Task: estimate the HSE06 result for Ni4BPb (space group P4/mmm).
Answer: N(E) within ~0.2 eV of EF 0.381 states/eV per atom, modulus of rigidity (Hill average) 36.48 GPa, aggregate Young's modulus Y (VRH) 101.4 GPa, elastic stiffness coefficient c11 206.9 GPa, elastic stiffness coefficient c12 172.8 GPa and elastic stiffness coefficient c13 98.93 GPa

Q: What does r2SCAN give for CuLu2O4 (space group I4/mmm)?
A: The formation energy per atom is -2.90 eV atom⁻¹.

Task: estimate the PBEsol+DMFT result for IrRuMoO6 (space group P3m1) (-3.6% (0001) biaxial strain, out-of-plane dimension fixed).
Answer: largest long-lived d-shell local moment in the paramagnetic state 1.757 Bohr magnetons and max. d-shell μ_inst 2.122 Bohr magnetons

Q: What does HSE06 give for LiHg9 (space group Pmmm)?
A: The N(E) within ~0.2 eV of EF is 0.254 states/eV per atom.

Task: estimate the GW (G0W0 from r2SCAN) result for PdTeO3 (space group P2_1/m) ((001) biaxial strain, ε = -1%).
Answer: calculated energy gap 1.61 eV

Task: estimate the WC result for Cs3ScF6 (space group Fm-3m).
Answer: formation energy per atom -3.28 eV atom⁻¹

Q: What does MACE-MPA-0 (machine-learned potential) give for LaY2RhPd2Al3 (space group Amm2)?
A: The minimum optical phonon frequency ω_min at the Γ point (imaginary modes negative) is 76.95 cm⁻¹.

Task: estimate the r2SCAN result for B2Al5P7 (space group R3m) (at p = 4 GPa).
Answer: hole effective mass (harmonic mean over directions) 0.391 m_e

Q: What does r2SCAN give for Ca4AgSnN2 (space group Amm2) (-1.2% uniaxial strain along [001])?
A: The maximum distance from Ca to its first-shell neighbors is 2.524 Å and the mean strain normal to the load axis is 0.253 %.

Q: What does r2SCAN give for YLuSi2 (space group Amm2)?
A: The aggregate shear-wave velocity VS is 3.319 km s⁻¹ and the Debye temperature (elastic) is 397.1 K.

Q: What does optPBE-vdW give for InNi4BaO7 (space group F-43m) (ferromagnetic alignment)?
A: The calculated energy gap is 0.00 eV.

Q: What does r2SCAN give for Pt2PdFe2Mn (space group P4mm) (remark: not the ground state)?
A: The formation energy per atom is -0.36 eV atom⁻¹.

Q: What does TASK give for Ca2GeS4 (space group P2_1/m)?
A: The hole effective mass (harmonic mean over directions) is 0.814 m_e.

Task: estimate the LDA result for wurtzite zinc sulphide ([1-100], [11-20] shear strain component = +2.4%).
Answer: calculated energy gap 2.17 eV
Experimentally, unstrained ZnS (2H, P63mc) has a band gap of 3.91 eV (2 K, gap at Gamma).

Task: estimate the mBJ result for Ta2YLaO8 (space group C2) (+2% (001) biaxial strain, out-of-plane dimension fixed).
Answer: calculated energy gap 4.96 eV

Q: What does TASK give for BiMnKCl6 (space group P312)?
A: The net magnetization is 0.56 μ_B/atom.

Task: estimate the AK13 result for Al2Na2SeS3 (space group C2) (remark: doubtful).
Answer: hole effective mass (harmonic mean over directions) 2.461 m_e

Task: estimate the TM result for wurtzite indium arsenide (space group P6_3mc) ([0001], [1-100] shear strain component = +2.25%) (remark: doubtful: the gap is so narrow that the bands may be crossed or inverted).
Answer: calculated min. direct gap 0.084 eV
In the lab, InAs (wurtzite, P63mc) shows a band gap of 0.48 eV (nanostructure, 10 K, polarized photocurrent spectroscopy).

Task: estimate the SevenNet-0 (machine-learned potential) result for CrBiO3 (space group Pm-3m) (remark: not the ground state).
Answer: minimum optical phonon frequency ω_min at the Γ point (imaginary modes negative) -186.7 cm⁻¹

Task: estimate the PET-OMat-S (machine-learned potential) result for Fe3NiO6 (space group Cmmm) (-4.5% uniaxial strain parallel to [001]).
Answer: volume per atom 10.6 Å³/atom

Task: estimate the mTASK result for cubic silver tantalate.
Answer: average electron effective mass 0.44 m_e

Q: What does PET-MAD-S 1.6 (machine-learned potential) give for Cd2NaCsSb2 (space group P-3m1) (+3% axial strain along [1-100] at fixed cross-section)?
A: The ΔE vs. the undeformed cell is 4.968 meV per atom and the axial stress under uniaxial loading (tensile positive) is 1.512 GPa.

Task: estimate the r2SCAN+rVV10 result for Sc2SnGeSb2Te8 (space group Pm).
Answer: formation energy per atom -0.59 eV atom⁻¹

Q: What does PBEsol give for VAlO3 (space group C2/m) (spin spiral with a rotation angle of 120°)?
A: The net magnetization is 0.00 μ_B/atom.

Task: estimate the RPA@PBEsol result for manganese aluminum germanide (space group I4mm) (remark: doubtful: it includes the strain energy of another functional's geometry).
Answer: formation energy per atom -0.20 eV atom⁻¹

Task: estimate the SCAN+rVV10 result for zirconium disulfide (space group P6_3mc) (+1% (0001) biaxial strain, out-of-plane dimension fixed).
Answer: hole effective mass (harmonic mean over directions) 0.879 m_e, ΔE vs. the undeformed cell 2.278 meV per atom and average in-plane normal stress (+ tensile, − compressive) 1.658 GPa

Task: estimate the BLYP result for Ti3Mg (space group Pm-3m) (remark: without LO-TO splitting).
Answer: highest-frequency Γ mode without LO–TO splitting 288 cm⁻¹

Q: What does HSE12 give for In5Cu2Ag (space group Cm) ((001) biaxial strain, ε = -2.4%)?
A: The calculated energy gap is 0.00 eV.

Task: estimate the r2SCAN result for V6ZrHfGe4 (space group Amm2).
Answer: density 7.800 g/cm^3, mean distance to the closest neighbouring atom 2.590 Å, cell parameter a 5.120 Å, length of lattice vector b 5.120 Å, lattice constant c 14.06 Å and average distance from the V site to its first coordination shell 2.592 Å

Q: What does r2SCAN give for Bi2GeTe4 (space group I-4m2)?
A: The cell parameter a is 6.203 Å, the lattice constant c is 12.22 Å, the density is 7.069 g/cm^3 and the mean distance to the closest neighbouring atom is 3.044 Å.
As measured, Bi2GeTe4 (hexagonal, R-3m) has a density of 7.54 g/cm³ (experimental density).

Q: What does r2SCAN give for Ba2GeS3 (space group C2/c)?
A: The density is 4.142 g/cm^3, the mean distance to the closest neighbouring atom is 2.812 Å, the cell parameter a is 13.63 Å, the length of lattice vector b is 6.317 Å, the lattice constant c is 8.716 Å and the lattice angle β of the conventional cell is 108.6 degrees.

Q: What does rVV10 give for C5H10F6N2O4Se2 (space group P21/c) (on the lattice of C5H10F6N2O4S2)?
A: The calculated energy gap is 3.80 eV.